First-principles data

Compound  Space group  Case  Method  V/N [A^3/atom]  experiment
Sr2Ir4InGe3  P-4m2  -  PET-OMat-S (machine-learned potential)  20  -
PbCa3S4  Cmmm  -  DFT-r2SCAN  24  -
PbReF6  R-3m  -  DFT-PBEsol  14  -
KC2N2I  C2/m  +1% uniaxial strain along [010]  DFT-PBEsol  25  -
wurtzite magnesium telluride  P63mc  -  DFT-PBEsol  33  volume = 33.00 Å³/atom (diffraction)
Mo6Co  R-3m  at 1.5 GPa  EAM (force field)  15  -
Cs2BaSrTe2F2  P4mm  at 4.5 GPa  PET-OMAD-S (machine-learned potential)  28  -
CoPtPb8  C222  -  DFT-r2SCAN  27  -